Simulation summary

LiCl (space group Immm), under +1.6% of biaxial strain in the (110) plane by DFT (PBEsol) => a 3.560 Å, b 3.636 Å, lattice parameter c 5.142 Å
ordered Zr0.5Ti0.5N (space group R-3m), neutral missing Zr atom, 32-atom cell, μi = μi(pure element) by MACE-MPA-0 (machine-learned potential) => formation enthalpy 3.2 eV
TiP-type hafnium monophosphide by r2SCAN+D3(BJ) => DOS near EF (about ±0.2 eV) 0.249 states/eV per atom
ilmenite-type cadmium metastannate by PET-OMAD-S (machine-learned potential) => average volume per atom 13 Å³ per atom
Zn2PI (space group P3m1), (11-20) surface, 8.1 Å film by PBE0@PBE => E_vac − E_VBM 6.3 eV
GaAlSiO5 (space group Pc) by DFT (PBE) => avg. distance from Si to its 4 NNs 1.651 Å
ZrSiC2 (space group P63mc), (10-10) face, d_slab = 5.7 Å by r2SCAN meta-GGA => E_vac − E_CBM 2.8 eV
ordered Ga0.5Al0.375In0.125N (space group R-3m) by PET-OMat-S+D3(BJ) (machine-learned potential) => stiffness matrix element C44 121.1 GPa, Γ-point frequency of the computational cell's topmost phonon branch 743.5 1/cm, E_mix (ref. GaInN2 and GaAlN2, both R-3m) 68.17 meV per atom
ordered Hf0.25Zr0.5Ti0.25O2 (space group I-42m) by GW (G0W0@PBEsol) => computed band gap Eg 5.4 eV
ordered Na0.5Li0.5AgCl2 (space group Pmm2), Pb substitutional on Li, 1 of 4 replaced by DFT (PBEsol) => a 4.006 Å, b 5.446 Å, lattice parameter c 7.567 Å, average nearest-neighbor distance at the 6-coordinate dopant site 2.971 Å, change in cell volume per atom 3.864 %
HfPt3Se4Te4 (space group P3m1) by HSE06 hybrid DFT => computed band gap Eg 0.2 eV
ordered W0.5Mo0.5Si2 (space group P4/mmm), (110) face, d_slab = 4.5 Å by DFT (PBE) (remark: doubtful: it includes the strain energy of another functional's geometry) => surface energy σ 2.2 J/m2
PbSiGe2 (space group Pmm2), P substituting for Si, 25% P by DFT (PBEsol) => a 4.219 Å, b 4.168 Å, lattice parameter c 5.955 Å, average nearest-neighbor distance at the 4-coordinate dopant site 2.588 Å, change in cell volume per atom 0.612 %
indium sulphide (space group R-3c), (10-11) face, d_slab = 8.2 Å by HSE06@PBE => computed minimum direct band gap 2.227 eV; vs experiment: bulk In2S3 (β, tetragonal, spinel type, I41/amd): smallest direct gap 2.03 eV
ordered Hf0.5Ti0.5O2 (space group P-421m) by DFT (PBE) => ΔHf -3.3 eV atom⁻¹; vs experiment: HfTiO4 (orthorhombic alpha-PbO2 type, disordered, Pbcn): formation enthalpy -2034 kJ/mol (powder, 298 K, oxide-melt solution calorimetry with tabulated oxide enthalpies)
NaSn2 (space group C2/m), Pb substitutional on Sn (site 2 of 5), 1 of 16 replaced by DFT (PBEsol) => a 13.45 Å, b 6.907 Å, lattice parameter c 15.43 Å, average nearest-neighbor distance at the 4-coordinate dopant site 3.004 Å, change in cell volume per atom 0.768 %
Ni4GeSi3 (space group Pm) by DFT (PBE) => a 5.215 Å, b 3.408 Å, lattice parameter c 5.669 Å
ordered Mg0.125Zn0.875O (space group Amm2), neutral missing Zn atom (site 2 of 4), 32-atom cell, μi = μi(pure element) by DFT (PBEsol) => formation enthalpy 5.5 eV
Al2InGa3P6 (space group Cm) by DFT (PBEsol) => average volume per atom 21 Å³ per atom
Au2CuSn3 (space group P-3m1), (10-10) surface, 7.4 Å film by PET-MAD-S 1.6 (machine-learned potential) => surface energy σ 0.7 J/m2
InGaAlAs3 (space group P1), neutral In-on-As antisite (site 3 of 6), 24-atom host supercell by DFT (PBEsol) (remark: doubtful) => cell spin magnetic moment 0.102 μB, largest atomic spin magnetic moment 0.014 μB
K2PbSiTe4 (space group C2/m) by DFT (PBE) => a 16.83 Å, b 4.215 Å, lattice parameter c 7.905 Å, lattice parameter β (conventional cell) 102.0 °
Hf2Ta2WC5 (space group Imm2) by DFT (PBEsol) => DOS near EF (about ±0.4 eV) 0.295 states/eV per atom, E_mix (ref. Ta4WC5 and Hf4WC5, both Immm) -13.27 meV per atom
ordered Ga0.25Sc0.75N (space group P-43m), neutral missing Sc atom, 32-atom cell, μi = μi(pure element) by DFT (PBEsol) => formation enthalpy 9.5 eV
K2PtC2 (space group P-3m1) by r2SCAN meta-GGA => average volume per atom 24 Å³ per atom
CuAu-ordered Ga2AsP (space group P-4m2) by rSCAN => average volume per atom 22 Å³ per atom
IrCo2CuAl4 (space group R-3m), Au substitutional on Cu, 1 of 4 replaced by r2SCAN meta-GGA (remark: doubtful) => cell spin magnetic moment 8.2 μB
ordered AlTa0.5Nb0.5O4 (space group P2) by DFT (PBE) => me* 1.88 m_e
ZrSi2GeO8 (space group P2/m) by DFT (PBE) => bulk modulus K 230 GPa
Cs3BiSbBr9 (space group P3m1), neutral missing Br atom (next to 1 Sb), 28-atom host supercell by DFT (PBE) => cell spin magnetic moment 1 μB, largest atomic spin magnetic moment 0.290 μB
alpha-cristobalite silicon dioxide (space group P43212), (001) face, d_slab = 5.3 Å by Vashishta (force field) => surface energy σ 0.3 J/m2; vs experiment: SiO2 (amorphous): mean surface energy 0.259 J/m² (296 K, surface enthalpy, dried precipitated silica gel, heat of solution calorimetry)
Hf2Cd (space group I4/mmm), (001) face, d_slab = 20.6 Å by DFT-LDA => computed band gap Eg 0.0 eV